Computed values

ZnSiO$_3$ in Imm2, initially of Imm2 symmetry | DFT (r2SCAN) | lowest optical phonon frequency at Γ (imaginary shown as negative) 110.3 1/cm | orientationally averaged electronic relative permittivity ε$_r$,∞ 3.753 | n$_{avg}$ (long-wavelength limit, mean over directions) 1.937 [lab value: ZnSiO3 (amorphous): refractive index = 1.65 (at 589 nm)]
Co in Fm-3m | DFT (PBEsol) | density of states N(E) averaged over approximately E$_F$ ± 0.2 eV 1.185 states/eV per atom | Fermi velocity averaged over the Fermi surface 3.693 10⁵ m/s | electron spin polarization in an energy window around E$_F$ -73.37 % | maximum atom-resolved spin moment 1.688 μB [lab value: Co (cubic close-packed (fcc), nanocrystalline, Fm-3m): ordered moment = 1.8 μB (film, 21.6 nm, for Co, 300 K, SQUID magnetometry)]
orthorhombic Ag2SO4 in Fddd, -1% biaxial strain in the (100) plane | HSE06@PBE | calculated electronic band gap 2.99 eV [lab value: Ag2SO4 (Fddd): optical gap = 3.86 eV (at room temperature, by diffuse reflectance, on a polycrystalline sample)]
MoSSe in P-6m2, -1% uniaxial deformation along [0001] | PBE0@PBE | calculated min. direct gap 2.172 eV